DFT results

Task: estimate the PBE0@PBE result for BN (space group P63/mmc) (started as NiAs type).
Answer: computed Eg^dir 7.225 eV
Experimentally, BN (hexagonal (layered), P63/mmc) has a smallest direct gap of 6.42 eV (film, 300 K, photocurrent excitation spectroscopy).

Task: estimate the LDA result for In₄GaAlN₆ (space group P3m1) (+2% uniaxial strain along [11-20], other dimensions held) (remark: doubtful: the gap is so narrow that the bands may be inverted).
Answer: direction-averaged hole mass mh (harmonic mean) 0.143 m_0